As measured, KNbO3 (Amm2) has a = 3.971, b = 5.697, c = 5.72 Å (diffraction, on the paper's own axes). Within DFT-PBEsol, KNbO3 (Amm2) is found to have a unit cell dimension a of 3.963 Å, a b lattice parameter of 5.681 Å and a c lattice constant of 5.698 Å.